We ran PET-OMAD-S (machine-learned potential) on WC-type ZrS (+2% biaxial strain in the (10-10) plane) and found that its volume is 17.7 Å³/atom. In experiments on unstrained ZrS (P4/nmm), the volume is 19.88 Å³/atom (diffraction).